Within DFT (r2SCAN), GaAl$_{2}$Sb$_{2}$As (Imm2) is found to have a volume of 27.0 Å³ per atom. Within PET-OMat-S (machine-learned potential), NaLiS2 (P3m1) (+0.5% biaxial strain in the (0001) plane) is found to have a volume of 19.9 Å³ per atom. Within DFT (PBE), Sc$_{2}$CS (P3m1) is found to have a volume of 20.0 Å³ per atom. WSeS (P-6m2) (under biaxial strain of +2.4% in the (0001) plane) was studied in CHGNet 0.3.0+D3(BJ) (machine-learned potential), where its volume equals 19.3 Å³ per atom. Within MACE-MPA-0 (machine-learned potential), MnFe2Co2Ni7 (P-4m2) is found to have a volume of 11.3 Å³ per atom. As measured, unstrained TiN (Fm-3m) has a volume of 9.49 Å³/atom (diffraction). Within DFT (PBE), rock-salt TiN (ε_[111] = -3.6%, uniaxial) is found to have a volume of 9.4 Å³ per atom. NaLi2H3 (P-3m1) (+2% uniaxial strain along [11-20]) was studied in DFT (PBE), where its volume equals 10.2 Å³ per atom. NbWS$_{2}$Se$_{2}$ (P3m1) was studied in GFN1-xTB (tight binding) (remark: doubtful: it relaxed to a cell whose proportions differ from the given one's by over 8%), where its volume equals 17.3 Å³ per atom.